Calculated properties

compound, symmetry, system, functional, remark, result, measured
LT-TiPtGe, -, -, PBEsol+DMFT, -, maximum PM-phase persistent d-shell moment 0.071 μB; maximum short-time (τ = 0) d-shell moment 1.573 μB, -
paramontroseite VO2, Pnma, +1.2% biaxial strain in the (010) plane, r²SCAN+rVV10, -, mean atomic volume 10.5 Å³ per atom, unstrained VO2 (Pnma): volume = 11.21 Å³/atom (diffraction)
In₄AsPBi₂, No. 82, +1.5% biaxial strain in the (001) plane, N12, -, frequency of the lowest Γ-point optical mode (negative values denote imaginary frequencies) 35.41 cm⁻¹, -
Lu₂C₃N₆, No. 167, -, SevenNet-l3i5 (machine-learned potential), -, frequency of the lowest Γ-point optical mode (negative values denote imaginary frequencies) 54.06 cm⁻¹, -
CaCu2S2, P-3m1, -, HSE06, -, computed direct band gap 2.376 eV, -
Zr2SSe2Te, Pm, +1.6% uniaxial strain along [001], r²SCAN+D3(BJ), doubtful: the gap is so narrow that the bands may be crossed or inverted, computed bandgap energy 0.06 eV, -
LaMoN₃, No. 40, -, BLYP, doubtful: it includes the strain energy of another functional's geometry, formation energy from the elements -1.15 eV per atom, -
Sc2Pd3Pt, R-3m, -, SevenNet-l3i5 (machine-learned potential), -, Hill shear modulus 36.94 GPa; polycrystalline Young's modulus (Hill) 102.6 GPa; stiffness matrix element C11 214.9 GPa; stiffness matrix element C12 140.0 GPa; stiffness matrix element C13 115.4 GPa; stiffness matrix element C33 220.4 GPa, -
TaTi₅C₃, No. 157, -, r2SCAN, -, mean atomic volume 13.3 Å³ per atom, -
Ca₃SeC₃, No. 187, -, rev-vdW-DF2, -, stiffness matrix element C13 19.27 GPa; stiffness matrix element C33 131.3 GPa; stiffness matrix element C44 25.13 GPa; Poisson's ratio (Voigt–Reuss–Hill average) 0.285; polycrystalline P-wave velocity 5.913 km s⁻¹; shear sound speed (polycrystalline) 3.241 km s⁻¹, -
Pb3Ge2Si, Imm2, -, PBEsol, without LO-TO splitting, top zone-centre optical mode 349 cm⁻¹, -
La₂CdO₂, No. 69, -, LDA, -, average DOS within approximately ±0.4 eV of the Fermi level 0.579 states/eV per atom, -
Pd₂Cu, No. 139, -, PBEsol, -, average DOS within approximately ±0.2 eV of the Fermi level 1.223 states/eV per atom; mean carrier speed at the Fermi energy 3.109 10⁵ m/s; ħω_p (directional average) 6.166 eV; Drude plasma frequency for light polarized in the basal plane 6.423 eV; Drude plasma frequency for light polarized along c 5.616 eV; direction-averaged resistivity scaling figure of merit (ρ0λ) 7.266 10⁻¹⁶ Ω m², -
CaC₂N₂Se₂, No. 15, +1.2% uniaxial strain along [010], optPBE-vdW, -, mean atomic volume 19.3 Å³ per atom, -
Hf₂Au₂CuZnAl₂, No. 115, -, PET-MAD-S 1.6 (machine-learned potential), without LO-TO splitting, top zone-centre optical mode 257 cm⁻¹, -
Ta2VN3, Cm, -, r2SCAN, -, ρ 12.47 g cm⁻³; average nearest-neighbor distance ⟨dNN⟩ 2.145 Å; unit-cell edge length a 7.502 Å; length of lattice vector b 2.892 Å; lattice constant c 5.714 Å; β (conventional cell) 102.2 degrees, -
thallium(I) hexafluoroantimonate (TlSbF₆), No. 12, +1% biaxial strain in the (001) plane, PBEsol, -, frequency of the lowest Γ-point optical mode (negative values denote imaginary frequencies) 21.37 cm⁻¹; average high-frequency dielectric constant 2.248; polarization-averaged long-wavelength refractive index 1.499, -
1T-tantalum disulphide, -, -, r²SCAN+D3(BJ), without LO-TO splitting, top zone-centre optical mode 382 cm⁻¹, "TaS2 (2H, P63/mmc): highest zone-centre phonon = 404 cm⁻¹ (single crystal, 300 K, Raman spectroscopy)"
NdTeSe₂O, No. 129, -, SevenNet-l3i5 (machine-learned potential), -, frequency of the lowest Γ-point optical mode (negative values denote imaginary frequencies) 30.61 cm⁻¹, -
CdZnSeTe, No. 24, at 2 GPa, MS0, -, computed bandgap energy 1.06 eV, -
L21 FeCo₂Ga, -, +0.75% uniaxial strain along [111], r2SCAN, -, net magnetization 1.29 Bohr magnetons per atom, "unstrained FeCo2Ga (Fm-3m): saturation moment per atom = 1.3 μB (low temperature compared to Tc, SQUID magnetometry)"
Mg3Ni4Pd2Sb3, Imm2, -, r2SCAN, -, mean atomic volume 15.3 Å³ per atom, -
KRhTe₂, No. 164, -, PBEsol, -, computed bandgap energy 0.47 eV, -
Hf₃Sn, No. 223, -, mBEEF, -, formation energy from the elements -0.29 eV per atom, -